DFT results

Within r²SCAN+D3(BJ), InGa₄N₅ (Immm, orthorhombic) is found to have a volume per atom of 10.0 Å^3/atom.
Within rVV10, Sb2Se2Te (R-3m) (-3% uniaxial strain along [11-20]) is found to have a volume per atom of 29.7 Å^3/atom. When unstrained Sb2Se2Te (R3m) is measured, the volume is 28.79 Å³/atom (diffraction).
InGaSTe (P-3m1) was studied in rVV10, where its volume per atom equals 29.3 Å^3/atom.
SnSiC (P-3m1) was studied in SevenNet-0 (machine-learned potential), where its volume per atom equals 20.3 Å^3/atom.
CoLa (Cmcm, orthorhombic) was studied in DFT (PBEsol), where its volume per atom equals 21.5 Å^3/atom.
Within WC, InCuHf₂ (P4/mmm, tetragonal) is found to have a volume per atom of 18.5 Å^3/atom.
WCaO₄ (P2/c, monoclinic) was studied in DFT (PBEsol), where its volume per atom equals 12.8 Å^3/atom. As measured, WCaO4 (I41/a) has a volume of 13.04 Å³/atom (298 K, diffraction).
Within PET-OMat-S (machine-learned potential), ZrNbB4 (Pmma) (2 + 2 superlattice) is found to have a volume per atom of 9.8 Å^3/atom.